First-principles data

At the MACE-MPA-0 (machine-learned potential) level, orthorhombic CrMoN2 (Pmm2) shows a lowest optical phonon frequency at Γ (imaginary shown as negative) of 169.8 cm⁻¹.
According to r²SCAN, orthorhombic dicesium trisulfide (Cmc2_1) (shear strain of +1.8% between the [010] and [001] directions) has a mean distance to the closest neighbouring atom of 2.631 Å, a shortest S–neighbor distance in the first coordination shell of 2.081 Å and a distance from S to its farthest first-shell neighbor of 2.081 Å.
At the PBE level, orthorhombic Ge2N2O (Cmc2_1) (-1.2% strain applied along the [001] axis) shows a length of lattice vector a of 9.451 Å, a lattice constant b of 5.843 Å, a c-axis length of 5.117 Å, a D_calc of 4.449 g/cm^3, a mean distance to the closest neighbouring atom of 1.802 Å and a shortest Ge–neighbor distance in the first coordination shell of 1.781 Å. As measured, Ge2N2O (Cmc21) has a = 9.312, b = 5.755, c = 5.105 Å (time-of-flight neutron diffraction, on the paper's own axes).
According to PBEsol, a sheet of antimony selenide (uniaxially strained by +1% along a shortest lattice vector) has a computed bandgap of 0.7 eV.
At the PBEsol level, tetragonal LiZn2Al2 (P4/nmm) shows an E_f of 0.0 eV atom⁻¹.
At the MEAM (force field) level, wurtzite AlN (P63mc) (-2.4% biaxial strain in the (0001) plane) shows an atomic volume of 10 Å3/atom. When unstrained AlN (P63mc) is measured, the volume is 10.43 Å³/atom (diffraction).
At the LDA level, tetragonal Pb2RuNbO6 (I4/m) shows a magnetic moment per atom of 0.1 μB/atom.
At the GFN1-xTB (tight binding) level, TaTi3Se8 (P-3m1) (remark: doubtful: it relaxed to a cell whose proportions differ from the given one's by over 8%) shows a density of electronic states g(E) within roughly 0.4 eV on either side of the Fermi level of 0.888 states/eV per atom.
According to revPBE+D3(BJ), rhombohedral B6AlP7 (R3m) has an E_f of -0.4 eV atom⁻¹.
At the PBEsol level, YGaAl2N4 (P-42m) (remark: without LO-TO splitting) shows a highest-frequency Γ mode without LO–TO splitting of 694 cm⁻¹.
According to PBE, Ga3Al3P4As2 (Pmm2) (+1% uniaxial strain along [010]) has a distance from Ga to its farthest first-shell neighbor of 2.463 Å and a mean transverse strain ε_trans of -0.235 %.
At the PET-MAD-S 1.6 (machine-learned potential) level, orthorhombic MgCd2HgTe4 (Amm2) shows a K0 of 38 GPa.